PET-OMat-S+D3(BJ) (machine-learned potential) gives Cs3KAg2P2 (cesium potassium silver phosphide) (Pm) an atomic volume of 32.5 Å3/atom. r2SCAN meta-GGA predicts that CsCl-type RuTi has an atomic volume of 14.5 Å3/atom. Experimentally, it has a volume of 14.42 Å³/atom (diffraction). WC predicts that MgCd2Te3 (magnesium cadmium telluride) (P-3m1) has an atomic volume of 26.6 Å3/atom. MS-PBEl gives Sr3CaO4 (strontium calcium oxide) (Cmmm) an atomic volume of 16.9 Å3/atom. PET-OMat-S (machine-learned potential) predicts that intermetallic Zr8AlGa (P4/m) has an atomic volume of 21.5 Å3/atom. PET-MAD-S 1.6 (machine-learned potential) predicts that AgAlS2 (P3m1) (+3% biaxial strain in the (0001) plane) has an atomic volume of 19.1 Å3/atom. In the lab, unstrained AgAlS2 (P3m1) shows a volume of 18.14 Å³/atom (diffraction). r2SCAN+D3(BJ)-ATM gives Ag2LiRhH6 (silver lithium rhodium hydride) (Fm-3m) an atomic volume of 8.6 Å3/atom. HSE06 hybrid DFT predicts that NaLi2O9 (sodium lithium oxide) (Imm2) has an atomic volume of 10.6 Å3/atom. DFT (PBEsol) gives BaMgPH (P3m1) an atomic volume of 20.3 Å3/atom. HISS gives Pd9In2Sn (P-3m1) an atomic volume of 15.9 Å3/atom. rMS-RPBEl predicts that PtSn (Pnma) has an atomic volume of 19.4 Å3/atom. When PtSn (P63/mmc) is measured, the volume is 19.78 Å³/atom (diffraction). r2SCAN meta-GGA predicts that ClSbSr4Te2 (I4/mmm) (-1.2% equibiaxial strain in (100)) has an atomic volume of 35.7 Å3/atom.